RbMgAs in P4/nmm
functional: PET-OMAD-S (machine-learned potential)
volume per atom: 28.1 Å^3/atom

BeZn₃S₄ in P-43m, #215
functional: r²SCAN
CBM effective mass: 0.25 m0

C₁₀H₃Br₂Cl₂IN₂ in P1, #1
functional: rVV10
theoretical minimum direct band gap: 2.943 eV

HfRhGe in Pnma
functional: HSE06
volume per atom: 16.3 Å^3/atom

MnCoSi in I4mm, #107
functional: AM05
net magnetic moment μ: 0.73 μ_B/atom

Ti₃Fe₂Pd in P4/mmm, #123
functional: TPSS
electronic density of states near the Fermi level (within about 0.2 eV): 0.665 states/eV per atom

K₂SiS₃ in C2/m, #12
functional: SG4
theoretical electronic band gap: 2.73 eV

Ti₃Te₂Se in R32, #155, on the lattice of Zr3Te2Se
functional: PET-OMat-S (machine-learned potential)
C44: 46.85 GPa
ν (Hill average): 0.152
longitudinal sound speed in the polycrystalline material: 4.158 km s⁻¹
S-wave velocity of the polycrystalline material: 2.663 km s⁻¹
Debye temperature from elastic constants: 306.4 K

Ba₂SO in Pmma, #51, P2/m order with 50% unlike pairs
functional: HSE06
theoretical electronic band gap: 2.29 eV

W₂MoSe₄Te₂ in P3m1, #156, +1.5% biaxial strain in the (0001) plane
functional: r2SCAN+D3(BJ)
remark: doubtful
directionally averaged hole effective mass (harmonic mean): 0.915 m0

InGa6As7 in R3, on the lattice of InGa6P7
functional: r2SCAN+SOC
theoretical electronic band gap: 1.47 eV

LiSr₂CuO₄ in P4/mmm, #123
functional: MACE-MPA-0 (machine-learned potential)
modulus of rigidity (Hill average): 53.15 GPa
Hill Young's modulus EH: 134.8 GPa
C11: 219.8 GPa
C12: 40.50 GPa
C13: 39.58 GPa
C33: 195.7 GPa

orpiment (As₂S₃)
functional: rev-vdW-DF2
CBM effective mass: 0.89 m0

IrGe in P21/c
functional: HSE06
formation energy: -0.38 eV per atom
observed: IrGe (Pnma): formation enthalpy -66.21 kJ/mol (direct synthesis calorimetry)

Mn2CrSnS6 in R3
functional: HISS
net magnetic moment μ: 1.20 μ_B/atom

ordered Sb₂Se₁.₂₅S₀.₂₅Te₁.₅ in Cm, #8, +1.5% uniaxial strain along [100]
functional: r2SCAN+D3(BJ)
maximum distance from Se to its first-shell neighbors: 2.889 Å
average Poisson strain: -0.227 %